{"compound": "NbFe6Ge4Si2", "space_group": "P6/mmm", "method": "PBE", "atomic volume [Å^3/atom]": 13}
{"compound": "NaN3", "space_group": "R-3m", "method": "r2SCAN+rVV10", "net spin moment [μ_B/atom]": 0.0}
{"compound": "Lu2Mn2O5", "space_group": "Cmcm", "method": "r2SCAN+U", "volumetric mass density [g cm⁻³]": 8.21}
{"compound": "monoclinic Co₃Ti₂Br₁₂", "space_group": "Cm", "method": "r2SCAN+U+rVV10", "volumetric mass density [g cm⁻³]": 4.52, "energy relative to competing phases [meV per atom]": 1}
{"compound": "trigonal Gd₃IrAuIn", "space_group": "P3m1", "method": "r2SCAN", "net spin moment [μ_B/atom]": 0.0}
{"compound": "monoclinic Si₂O₃(CO₃)", "space_group": "C2", "method": "r2SCAN0", "atomic volume [Å^3/atom]": 15}
{"compound": "monoclinic LiMo₄O₈", "space_group": "Pm", "method": "r2SCAN+U", "atomic volume [Å^3/atom]": 12}
{"compound": "monoclinic CsPbO(CO₃)", "space_group": "Cm", "method": "r2SCAN+rVV10", "net spin moment [μ_B/atom]": 0.0}
{"compound": "elpasolite Cs₂KCrF₆", "method": "r2SCAN with spin-orbit coupling in second variation", "orbital magnetic moment of the most magnetic atom (r2SCAN) [μB]": -0.025}
{"compound": "monoclinic Cs₅(O₂)F₅", "space_group": "C2/m", "method": "HSE06+D3", "atomic volume [Å^3/atom]": 27}
{"compound": "cubic VFeCoBe", "space_group": "F-43m", "method": "r2SCAN", "volumetric mass density [g cm⁻³]": 7.23, "energy relative to competing phases [meV per atom]": 41, "cohesive energy [eV per atom]": 4.65}
{"compound": "CrBrCl", "space_group": "Pmn21", "method": "PET-OMat, harmonic (on a structure that the potential relaxed and DFT didn't)", "lowest Γ-point optical phonon frequency from a machine-learned potential (negative if imaginary) [cm⁻¹]": 35, "MLIP highest zone-center phonon frequency without the non-analytical correction [cm⁻¹]": 304, "lowest vibrational wavenumber among modes that double the unit cell (machine-learned force field, negative when imaginary) [cm⁻¹]": 26, "most negative phonon frequency (MLIP, 0 if no imaginary modes) [cm⁻¹]": 0, "highest phonon frequency from a machine-learned interatomic potential [cm⁻¹]": 311, "mean phonon frequency ⟨ω⟩ (MLIP) [cm⁻¹]": 143}
{"compound": "orthorhombic KAgBr₃", "space_group": "Pnma", "method": "r2SCAN", "ΔEf [eV per atom]": -1.0}
{"compound": "cubic RbHgNbF₆", "space_group": "F-43m", "method": "r2SCAN", "theoretical electronic band gap [eV]": 3.0}
{"compound": "rhombohedral Y₃ScO₆", "space_group": "R3", "method": "r2SCAN", "net spin moment [μ_B/atom]": 0.0}
{"compound": "Cs4Pb5", "space_group": "I4", "method": "r2SCAN", "atomic volume [Å^3/atom]": 52}
{"compound": "trigonal Be₄Ni₂N₃", "space_group": "P-3m1", "method": "PBE", "shear modulus [GPa]": 117, "E [GPa]": 290}
{"compound": "monoclinic Li₂MgNi₂O₅", "space_group": "Cm", "method": "r2SCAN+U", "ΔEf [eV per atom]": -1.8}
{"compound": "rhombohedral KCd₃InO₅", "space_group": "R3m", "method": "r2SCAN", "bulk modulus K [GPa]": 109}
{"compound": "orthorhombic MgBe₂O₃", "space_group": "Pca2₁", "method": "HSE06", "theoretical smallest direct gap [eV]": 6.61}
{"compound": "monoclinic CaIBr", "space_group": "C2/m", "method": "r2SCAN+rVV10", "net spin moment [μ_B/atom]": 0.0}
{"compound": "monoclinic Bi₂O₃", "method": "r2SCAN+U", "atomic volume [Å^3/atom]": 17, "observed": "volume = 16.47 Å³/atom (diffraction)"}
{"compound": "orthorhombic AlOBr", "space_group": "Pmmn", "method": "r2SCAN", "ΔEf [eV per atom]": -2.3}
{"compound": "Cs2TlBiBr6", "space_group": "C2/m", "method": "evGW0 from r2SCAN", "Eg^dir (evGW₀) [eV]": 5.32}
{"compound": "hexagonal GdRh₃B₂", "space_group": "P6/mmm", "method": "r2SCAN", "shear modulus [GPa]": 68, "E [GPa]": 186}
{"compound": "rhombohedral Cd₂CrOsO₆", "space_group": "R3", "method": "r2SCAN", "volumetric mass density [g cm⁻³]": 7.77, "energy relative to competing phases [meV per atom]": 45, "cohesive energy [eV per atom]": 4.59}
{"compound": "hexagonal Eu(OH)Cl", "space_group": "P6₃mc", "method": "r2SCAN+rVV10", "maximum magnetic moment on an individual atom [μB]": 6.71, "saturation magnetic polarisation Js [T]": 1.16, "energy of the lowest non-ferromagnetic order relative to the ferromagnetic state [meV per magnetic atom]": 2}
{"compound": "orthorhombic BOF", "space_group": "Pmn2₁", "method": "r2SCAN+D4", "theoretical smallest direct gap [eV]": 9.89}
{"compound": "triclinic AgCuF₅", "space_group": "P-1", "method": "HSE06", "theoretical electronic band gap [eV]": 2.0}
{"compound": "hexagonal RbCrO₂", "space_group": "P6₃/mmc", "method": "r2SCAN+U", "ΔEf [eV per atom]": -2.0}
{"compound": "monoclinic FeNBr₂", "space_group": "C2", "method": "r2SCAN+U+rVV10", "net spin moment [μ_B/atom]": 0.0}
{"compound": "monoclinic BaTa₂O₆", "space_group": "C2/m", "method": "PBE", "atomic volume [Å^3/atom]": 16}